Formula; Symmetry; Method; Remark; Result; experimental value
In1 Pd2; C2/m; optB86b-vdW; doubtful: it includes the strain energy of another functional's geometry; formation energy from the elements -0.50 eV per atom; In1 Pd2 (Pnma): formation enthalpy = -181.2 kJ/mol (powder, 320 K, liquid-tin solution calorimetry)
Cd2 Cu9 Ge1; P4/mmm; MACE-MPA-0 (machine-learned potential); -; softest optical mode frequency at q = 0 (negative if unstable) 68.43 cm^-1; -